Simulation summary

ordered Y$_3$Sc$_{0.5}$In$_{0.5}$N$_4$ (No. 10) (+1% isotropic strain within the (001) plane) was studied in PET-OMat-S (machine-learned potential), where its volume equals 14.3 Å^3/atom.
Within SevenNet-l3i5 (machine-learned potential), In$_3$HfN$_4$ (No. 221) is found to have a volume of 12.6 Å^3/atom.
Within PBEsol, SnZn$_3$SSe$_2$Te (No. 25) is found to have a volume of 20.8 Å^3/atom.
TiNi martensite (-4.5% isotropic strain within the (010) plane) was studied in r2SCAN, where its volume equals 12.9 Å^3/atom. When unstrained TiNi (P21/m) is measured, the volume is 13.70 Å³/atom (diffraction).
Within rVV10, PbSi$_2$CGe$_2$ (No. 156) (+1.6% isotropic strain within the (0001) plane) is found to have a volume of 20.2 Å^3/atom.
CoPd (C2/m) (+0.5% biaxial strain in the (100) plane) was studied in PET-OMat-S (machine-learned potential), where its volume equals 13.4 Å^3/atom.
Within PW91, double perovskite TiCa$_2$SiO$_6$ is found to have a volume of 10.5 Å^3/atom. Experimentally, it has a volume of 10.17 Å³/atom (diffraction).
ordered Zn$_{0.8}$Hg$_{0.2}$S (No. 119) was studied in MACE-MPA-0 (machine-learned potential), where its volume equals 21.5 Å^3/atom.